- In2GaPAs2 (Cm): GGA-PBEsol volume 25.3 Å3/atom
- ZnCd<sub>3</sub>Te<sub>4</sub> (P-43m): DFT-LDA volume 31.9 Å3/atom
- hafnium silicate (Ima2): GGA-PBE volume 25.5 Å3/atom [experimental value: HfSiO4 (I41/amd): volume = 10.73 Å³/atom (diffraction)]
- In<sub>4</sub>GaAs<sub>2</sub>Bi<sub>3</sub> (I-4m2): r²SCAN volume 32.9 Å3/atom
- MgZnGeS4 (Imma): r²SCAN volume 19.6 Å3/atom
- LiNS<sub>3</sub> (R-3c): revPBE+D3(BJ) volume 15.8 Å3/atom
- GeSiO<sub>4</sub> (P-42<sub>1</sub>m): MACE-MPA-0+D3(BJ) (machine-learned potential) volume 8.7 Å3/atom
- Ag4O8SSe (F222): r²SCAN volume 14.2 Å3/atom
- zircon-type ScPO4 (I41/amd): GGA-PBEsol volume 10.4 Å3/atom [experimental value: volume = 10.43 Å³/atom (diffraction)]
- BaLaGaO<sub>4</sub> (I4mm): GGA-PBE volume 14.6 Å3/atom [experimental value: BaLaGaO4 (P212121): volume = 15.42 Å³/atom (diffraction)]
- 2H-aluminum phosphide: AM05 volume 20.8 Å3/atom
- InTe (I4/mcm): PET-OMAD-S (machine-learned potential) volume 30.6 Å3/atom [experimental value: InTe (Fm-3m): volume = 29.22 Å³/atom (diffraction)]
- HInO<sub>2</sub> (Pmn2<sub>1</sub>): r²SCAN volume 10.0 Å3/atom [experimental value: volume = 9.80 Å³/atom (diffraction)]
- zirconium tetrachloride (P2/c): PBE+D3(BJ) volume 27.6 Å3/atom [experimental value: volume = 27.82 Å³/atom (diffraction)]
- As<sub>2</sub>SSeBrCl (Pm): PBE+D3(BJ) volume 23.7 Å3/atom
- Cd<sub>2</sub>In<sub>2</sub>O<sub>5</sub> (P-3m1): SevenNet-0+D3(BJ) (machine-learned potential) volume 13.5 Å3/atom
- HfZrTi<sub>2</sub>Si<sub>3</sub>Ge (Pm): GGA-PBE volume 16.6 Å3/atom
- CuInF4 (C2/m): GGA-PBEsol volume 14.0 Å3/atom
- CsRb<sub>3</sub>Na<sub>2</sub>O<sub>6</sub> (Pmm2): PBE+D3 volume 20.6 Å3/atom
- silica (Pna2<sub>1</sub>): non-SCC DFTB (tight binding) volume 13.9 Å3/atom [experimental value: SiO2 (P3221): volume = 12.58 Å³/atom (298 K, diffraction)]
- NaNbSeS (P-6m2): DFT-LDA volume 18.1 Å3/atom
- RuRhCoAl<sub>3</sub> (Amm2): r²SCAN volume 12.6 Å3/atom
- LaBi<sub>3</sub>Se<sub>4</sub> (Pm-3m): PET-OMat-S (machine-learned potential) volume 29.6 Å3/atom
- GeSi<sub>5</sub> (C2/m): GFN1-xTB (tight binding) volume 22.3 Å3/atom
- Ga<sub>3</sub>As<sub>2</sub>Sb (I-4m2): GGA-PBEsol volume 24.8 Å3/atom
- K<sub>6</sub>ZnSe<sub>4</sub> (P6<sub>3</sub>mc): GGA-PBE volume 33.4 Å3/atom
- TiSi2O6 (C222): GGA-PBE volume 16.0 Å3/atom
- CaZnCu<sub>4</sub> (Cmmm): r²SCAN volume 15.3 Å3/atom
- CdHgTe<sub>2</sub> (P3m1): PBE+D3 volume 35.3 Å3/atom
- PbCl2-type thorium disulfide (Pnma): PET-MAD-S 1.6+D3(BJ) (machine-learned potential) volume 21.9 Å3/atom [experimental value: volume = 22.29 Å³/atom (diffraction)]
- zinc-blende mercury telluride: PBEsol+D3(BJ) volume 33.3 Å3/atom [experimental value: volume = 33.85 Å³/atom (diffraction)]
- Pd2Pt4Ge3 (Amm2): GGA-PBE volume 15.7 Å3/atom